r²SCAN gives NiPd3Si8 [Pm-3m] (remark: doubtful) a density of states within about 0.4 eV of the Fermi energy of 0.291 states/eV per atom and an alloy formation enthalpy from the Fm-3m parent compounds NiSi2 and PdSi2 of 10.12 meV/atom.

PBEsol+SOC gives IrRu [Pm-3m, #221] a density of states within about 0.2 eV of the Fermi energy of 1.888 states/eV per atom and a largest single-site spin moment (m_max) of 0.042 μ_B.

vdW-DF-cx predicts that Pd2B [Pnnm, #58] has a density of states within about 0.4 eV of the Fermi energy of 0.262 states/eV per atom.

LDA gives WC-type molybdenum mononitride a volume per atom of 9.8 Å3/atom. Experimentally, MoN (P63mc) has a volume of 10.01 Å³/atom (diffraction).

HSE06 gives ordered Ge0.5Sn0.5S2 [I-4, #82] a calculated direct gap Eg,dir of 3.402 eV and a hole effective mass mh* harmonically averaged over directions of 0.697 m₀.

PBEsol predicts that Ga4AlP2Sb3 [Cm] has a conduction-band effective mass of 0.20 m₀.

r²SCAN gives Ti3MgC [Pm-3m, #221] a volume per atom of 15.4 Å3/atom.

r²SCAN predicts that Rh2NiInB [P4/mmm, #123] has a calculated energy band gap of 0.00 eV.

r²SCAN predicts that TiAl4 [R-3m, #166] has an electrical resistivity at 300 K of 11.9 μΩ-cm.

PBEsol predicts that YPt3Ga4 [P4/mmm, #123] has a lowest Γ-point phonon frequency excluding acoustic modes (imaginary reported as negative) of 58.61 cm-1.

GAM predicts that IrN2 (iridium pernitride) [P21/c, #14] (ε_[100] = -0.75%, uniaxial) has a strain energy per atom of 1.084 meV/atom and a uniaxial normal stress (compression negative) of -4.511 GPa.

N12 predicts that CsRbTl2Hg2S4 [P2] has a highest zone-center phonon frequency of the computed cell of 363.0 cm-1.

HSE06 gives Zr2CuB2 [Cmmm, #65] (keeping the Ti2CuB2 lattice) a density of states within about 0.2 eV of the Fermi energy of 0.272 states/eV per atom.

PBEsol predicts that α-quartz silica [P3221, #154] (under 3 GPa pressure) has a calculated energy band gap of 5.90 eV. Experiment gives SiO2 (quartz, P3121) at ambient pressure a band gap of 9.0 eV (approximate).

r2SCAN0 gives Cu2In4SbPTe4 [C222, #21] a volume per atom of 29.9 Å3/atom.

HSE06 gives ZnO [F-43m] (-2.4% uniaxial strain along [110]) a lowest Γ-point phonon frequency excluding acoustic modes (imaginary reported as negative) of 386.4 cm-1.

PET-OMat-S (machine-learned potential) predicts that Sc2NiBi [Amm2] has a ΔHf of -0.43 eV per atom.

PBEsol gives YIn [Pm-3m, #221] (keeping the YAg lattice) a total EPC strength λ of 0.154 and an electron mean free path at 300 K of 12.46 nm.

r²SCAN gives Ti2ZnSb3 [P-4m2] an a-axis lattice constant of 3.827 Å, a c-axis lattice parameter of 8.274 Å, a theoretical density of 7.215 g/cm3 and an average nearest-neighbor distance of 2.806 Å.

rMGGAC predicts that SnMg3SeTe3 [Pmm2, #25] has a hole effective mass mh* harmonically averaged over directions of 0.829 m₀.

LDA predicts that Cs2H2FBr3 [Fmm2, #42] has a conduction-band effective mass of 0.38 m₀.

OFR2 gives ordered AlP0.75As0.25 [P-4m2, #115] a volume per atom of 20.9 Å3/atom.

r²SCAN gives B5N2P2As [Imm2] (remark: doubtful) a ⟨ε∞⟩ of 7.889 and a static refractive index n(0) averaged over directions of 2.809.

HSE06 gives BaCdOSe [P63mc] (+1.5% biaxial strain in the (0001) plane) a calculated energy band gap of 2.57 eV.

LDA predicts that CoAuCu [P3m1] (+3% biaxial strain in the (11-20) plane) has a magnetization M of 0.55 μ_B/atom.

OFR2 predicts that ZrCu2Ge2 [I4/mmm, #139] has a volume per atom of 15.2 Å3/atom.

r²SCAN gives CaYSeS [R3m, #160] (shear strain of +2.4% between the [0001] and [1-100] directions) a density of states within about 0.2 eV of the Fermi energy of 0.350 states/eV per atom, a mean magnitude of the group velocity on the Fermi surface of 6.250 10⁵ m/s, a strain energy per atom of 2.613 meV/atom and a τ of 1.509 GPa.

r2SCAN+rVV10+SOC predicts that Ca4As2ClBr [P2/m, #10] has a ΔHf of -1.91 eV per atom.

HSE12 predicts that Fr6Se2IBr [P-6m2, #187] has a volume per atom of 60.7 Å3/atom.

LDA predicts that AuPt2Zn [I-4m2] has a density of states within about 0.2 eV of the Fermi energy of 0.532 states/eV per atom and a mean magnitude of the group velocity on the Fermi surface of 4.588 10⁵ m/s.

GAM predicts that LiIrS2 [P-3m1, #164] has a hole effective mass mh* harmonically averaged over directions of 0.898 m₀, a polycrystalline shear modulus in the Voigt-Reuss-Hill approximation of 38.28 GPa, a modulus of elasticity (Hill average) of 97.30 GPa, a C11 of 188.8 GPa and a C12 of 52.52 GPa.

r²SCAN gives ordered In0.5Al0.5Sb [P-4m2, #115] a volume per atom of 32.2 Å3/atom.